DFT results

When GeP (C2/m) is measured, the volume is 20.75 Å³/atom (90 K, diffraction). B3LYP predicts that monoclinic GeP (remark: it relaxed far from the starting structure) has a mean atomic volume of 37.1 Å3/atom.
Measurements on CaZn2P2 (P-3m1) find a = 4.038, c = 6.836 Å (diffraction). r2SCAN meta-GGA predicts that trigonal CaZn₂P₂ (space group #164) has a lattice parameter a of 4.013 Å and a unit-cell parameter c of 6.812 Å.
In the lab, Bi2Se3 (R-3m) shows a = 4.14, c = 28.7 Å (tetradymite, 298 K). OFR2 gives rhombohedral Bi₂Se₃ a lattice parameter a of 4.127 Å and a unit-cell parameter c of 29.168 Å.
r²SCAN+rVV10 gives RbBa2P5O15 (space group Pc) a ΔEf of -2.71 eV per atom.
In experiments on TiAu (Pm-3m), the volume is 17.23 Å³/atom (diffraction). PBE0 gives alpha-TiAu a mean atomic volume of 16.7 Å3/atom.
Measurements on CoNb2O6 (Pbcn) find a volume of 11.32 Å³/atom (diffraction). r2SCAN meta-GGA predicts that orthorhombic CoNb₂O₆ (space group #60) has a mean atomic volume of 11.3 Å3/atom.
Measurements on OsSb2 (Pnnm) find a band gap of 0.2 eV. HSEsol gives marcasite-type OsSb₂ a theoretical electronic band gap of 0.81 eV.
In experiments on ZnAs2 (P21/c), the band gap is 1.05 eV (monoclinic, exciton optical spectroscopy). r²SCAN0 predicts that monoclinic ZnAs₂ (r2SCAN-optimized structure) has a theoretical electronic band gap of 1.65 eV.